Calculated properties

compound, symmetry, system, observed, theory, remark, result
trigonal BiCsH6Mg, P3m1, -, -, SevenNet-0 (machine-learned potential), without LO-TO splitting, highest optical phonon frequency at Γ 1630 cm^-1
trigonal ordered MoSe1.5Te0.5, P3m1, +2.4% biaxial strain in the (0001) plane, -, PBE+D3(BJ), -, me* 0.68 m₀
tetragonal ordered PbS0.8Se0.2, I4/mmm, -, -, DFT (LDA), -, unit-cell edge length a 4.167 Å; unit-cell parameter c 29.44 Å; theoretical density 8.076 g/cc; ⟨dNN⟩ 2.920 Å
Li3N, P6/mmm, -, volume = 11.36 Å³/atom (diffraction), DFT-PBEsol, -, volume 10.9 A^3/atom
orthorhombic CSi2Sn, Pmm2, at 6 GPa, -, DFT-PBE, -, electronic density of states near the Fermi level (within about 0.2 eV) 0.246 states/eV per atom; Fermi velocity averaged over the Fermi surface 8.565 10⁵ m/s
monoclinic ordered Ge0.5Si2.5N4, Pm, -, -, HSE06@PBE, -, calculated VBM–CBM gap 5.71 eV
hexagonal GaInSe6Y2, P-6m2, -, -, DFT (LDA), -, volume 26.3 A^3/atom
orthorhombic O5SnW, Amm2, -, -, MACE-MPA-0 (machine-learned potential), without LO-TO splitting, highest optical phonon frequency at Γ 838 cm^-1
trigonal GeMgN2, P3m1, +1.5% uniaxial strain along [0001], -, DFT (LDA), -, volume 11.8 A^3/atom
B4As3Sb, Cm, -, -, AM05, -, volume 14.9 A^3/atom
hexagonal ordered W0.5Mo0.5N, P-6m2, -, -, LDA+SOC, -, electronic density of states near the Fermi level (within about 0.4 eV) 0.460 states/eV per atom
MoSeTe, -, "freestanding sheet, -2.4% biaxial strain in its plane", -, DFT-PBEsol, -, wavenumber of the lowest-lying optical phonon at the Brillouin zone centre (negative if imaginary) 138.0 cm^-1
hexagonal CdPbSc4, P-6m2, -, -, DFT-PBEsol, -, volume 22.4 A^3/atom
monoclinic ReW3, P2/m, -, -, PET-MAD-S 1.6 (machine-learned potential), -, wavenumber of the lowest-lying optical phonon at the Brillouin zone centre (negative if imaginary) 100.7 cm^-1
NiCuAl2, P4/mmm, -1% biaxial strain in the (001) plane, -, MACE-MPA-0 (machine-learned potential), -, wavenumber of the lowest-lying optical phonon at the Brillouin zone centre (negative if imaginary) 133.0 cm^-1
orthorhombic CoCrO4V, Imma, -, -, DFT (r2SCAN), -, largest on-site spin moment 2.890 μB
orthorhombic N2TaW, Pmm2, -, -, PET-OMat-S (machine-learned potential), -, ΔHf -0.73 eV per atom
trigonal ordered Hg0.5Zn0.5S, P3m1, -, -, MACE-MPA-0+D3(BJ) (machine-learned potential), without LO-TO splitting, highest optical phonon frequency at Γ 321 cm^-1
β-PdZn, P4/mmm, on the lattice of FePd, -, DFT-PBE, -, electronic density of states near the Fermi level (within about 0.2 eV) 0.281 states/eV per atom; Fermi velocity averaged over the Fermi surface 9.758 10⁵ m/s; ħω_p (directional average) 7.596 eV; intraband plasma energy for polarisation parallel to the basal plane 6.708 eV; unscreened plasma frequency along c 9.117 eV; directionally averaged resistivity–mean free path product 9.197 10⁻¹⁶ Ω m²
orthorhombic I2MoP2W, Pmc2_1, -4.5% biaxial strain in the (010) plane, -, DFT (r2SCAN), -, electronic density of states near the Fermi level (within about 0.4 eV) 0.525 states/eV per atom
orthorhombic As2B3GaN2, Pmm2, -, -, rev-vdW-DF2, -, volume 14.0 A^3/atom
orthorhombic Ag3Ni3Sn2, Pmm2, -, -, PET-OMat-S (machine-learned potential), without LO-TO splitting, highest optical phonon frequency at Γ 201 cm^-1
trigonal Co2RuSi6, P-3m1, at 20 GPa, -, DFT-PBE, -, calculated VBM–CBM gap 0.00 eV
Fe4CoPt5, P4/mmm, "-2.25% uniaxial strain along [100], other dimensions held", -, DFT-PBEsol, -, magnetic moment 1.49 μB per atom